C8H18F6O6P2S2 (R-3m): theory against experiment

Volume
- calculated, r2SCAN+rVV10: 9.86 Å³/atom
- expt.: 10.43 Å³/atom (213 K, diffraction)